First-principles data

According to DFT-PBEsol, vacancy-ordered double perovskite cesium hafnium iodide has an atomic volume of 42.5 Å^3/atom. In experiments on it, the volume is 43.46 Å³/atom (diffraction).
According to DFT (LDA), InGaAlSb3 [P3m1] has an atomic volume of 30.0 Å^3/atom.
According to EAM (force field), CoAgNi [P3m1, trigonal] (-2.25% uniaxial strain parallel to [0001]) has an atomic volume of 13.3 Å^3/atom.
According to CHGNet 0.3.0 (machine-learned potential), In2GaAlP4 [R3m] (at 2 GPa) has an atomic volume of 22.5 Å^3/atom.
According to CHGNet 0.3.0 (machine-learned potential), body-centered cubic tantalum (biaxially strained by +1% in the (001) plane) has an atomic volume of 18.4 Å^3/atom. In experiments on unstrained Ta (Im-3m), the volume is 18.06 Å³/atom (diffraction).
According to DFT-r2SCAN, Mg2Zn2SSe3 [Pm, monoclinic] has an atomic volume of 23.6 Å^3/atom.
According to DFT-PBE, Mg3Y2Sb4 [P-43m, cubic] has an atomic volume of 35.7 Å^3/atom.
At the GFN1-xTB (tight binding) level, nickel disilicide [Fm-3m, cubic] (biaxially strained by -1.6% in the (110) plane) shows an atomic volume of 14.9 Å^3/atom. Measurements on unstrained NiSi2 (Fm-3m) find a volume of 13.17 Å³/atom (diffraction).
At the WC level, rutile hafnium oxide [P42/mnm, tetragonal] (P = 3 GPa) shows an atomic volume of 12.2 Å^3/atom. In the lab, HfO2 (P21/c) at ambient pressure shows a volume of 11.53 Å³/atom (diffraction).
At the PBE+U level, Ca4Cr6O13 [I-43m, cubic] shows an atomic volume of 16.8 Å^3/atom.
At the MACE-MPA-0+D3(BJ) (machine-learned potential) level, ordered Ge1.5Si1.5N4 [R3, rhombohedral] (biaxially strained by -1.2% in the (0001) plane) shows an atomic volume of 10.4 Å^3/atom.
At the PET-OMat-S (machine-learned potential) level, ilmenite-type silver bismuthate shows an atomic volume of 15.4 Å^3/atom. As measured, AgBiO3 (R-3) has a volume of 14.81 Å³/atom (diffraction).
At the PBE+U level, Ni2Ti2O7 [C2/m, monoclinic] shows an atomic volume of 12.1 Å^3/atom.
According to DFT-PBEsol, Na3As-type lithium phosphide (biaxially strained by +0.5% in the (11-20) plane) has an atomic volume of 14.6 Å^3/atom. Experimentally, unstrained Li3P (P63/mmc) has a volume of 14.63 Å³/atom (167 K, diffraction).
At the DFT (LDA) level, W3AlC2 [P63/mmc] (+1.5% biaxial strain in the (0001) plane) shows an atomic volume of 12.3 Å^3/atom.
According to DFT-PBEsol, Cs2LiInCl6 [R-3m] (-0.8% biaxial strain in the (0001) plane) has an atomic volume of 27.0 Å^3/atom. Measurements on unstrained Cs2LiInCl6 (R-3m) find a volume of 28.02 Å³/atom (diffraction).
At the DFT-PBEsol level, MgZnO2 [C2] (+0.75% uniaxial strain along [010]) shows an atomic volume of 11.9 Å^3/atom.
According to Stillinger-Weber (force field), Hg4ZnS2Te3 [R3m, rhombohedral] has an atomic volume of 28.9 Å^3/atom.
At the DFT-PBE level, VMoS5 [I4mm, tetragonal] shows an atomic volume of 30.5 Å^3/atom.
According to vdW-DF-cx, Sn8S7Se [P2/m] has an atomic volume of 24.9 Å^3/atom.
At the DFT-PBE level, HfZrTiN3 [P3m1, trigonal] shows an atomic volume of 11.2 Å^3/atom.
At the EAM (force field) level, AgAl [P-6m2, hexagonal] (remark: doubtful: it relaxed to a cell whose proportions differ from the given one's by over 8%) shows an atomic volume of 16.9 Å^3/atom. As measured, AgAl (R-3m) has a volume of 17.18 Å³/atom (diffraction).
At the MACE-MPA-0 (machine-learned potential) level, ordered ScGe0.5Si0.5 [Amm2, orthorhombic] (biaxially strained by +0.5% in the (001) plane) shows an atomic volume of 18.8 Å^3/atom.
At the DFT (LDA) level, MgCdTe2 [P4/mmm] shows an atomic volume of 25.7 Å^3/atom.